tetragonal Ti2Hf2O (P4/mmm), +2% uniaxial strain along [110] by r²SCAN → volume 16.3 Å³ per atom
rhombohedral Ru2CrSi (R-3m) by GGA-PBEsol → density 9.355 g/cm³, mean distance to the nearest neighbour 2.528 Å, lattice constant a 4.142 Å, lattice constant c 10.11 Å, mean distance from the Si site to its 8 nearest neighbours 2.534 Å
2H-tungsten diselenide, at 1.5 GPa by r2SCAN+D3(BJ) → lattice constant a 3.284 Å, lattice constant c 12.81 Å, density 9.492 g/cm³, mean distance to the nearest neighbour 2.525 Å, shortest distance from Se to its first shell of neighbours 2.525 Å, longest distance from Se to its first shell of neighbours 2.525 Å; vs lab value: WSe2 (2H hexagonal, P63/mmc) at ambient pressure: a = 3.282, c = 12.96 Å (quoted from earlier work); WSe2 (hexagonal, P63/mmc) at ambient pressure: density 9.2 g/cm³ (298 K)
monoclinic Ag2NaKC4N4 (P2/m), at 2 GPa by GGA-PBEsol → volume 16.9 Å³ per atom
Ru3Al (Fm-3m), on the lattice of Fe3Al by TM → theoretical band gap 0.00 eV
rhombohedral In4BSb5 (R3m) by DFT-LDA (remark: doubtful: it includes the strain energy of another functional's geometry) → formation energy 0.17 eV per atom
rhombohedral MgBaTe2 (R3m) by TASK → theoretical band gap 2.73 eV
orthorhombic Zn4ScCa (Pmmm), +2% biaxial strain in the (001) plane, other dimensions held by PET-MAD-S 1.6 (machine-learned potential) (remark: without LO-TO splitting) → highest zone-center phonon 210 cm⁻¹
tetragonal AuCs5O2Se (P4/mmm) by GGA-PBEsol (remark: doubtful) → hole mass (harmonic mean over directions) 1.655 m_e
tetragonal GaAsS4 (I-4) by GGA-PBEsol → volume 23.2 Å³ per atom
TaGe2 (P6422), on the lattice of TaSi2 by GGA-PBEsol → lowest optical phonon at the zone centre (negative if imaginary) 85.77 cm⁻¹
Pb5S4Te (R-3m), +1% biaxial strain in the (11-20) plane by r²SCAN → lowest optical phonon at the zone centre (negative if imaginary) -37.33 cm⁻¹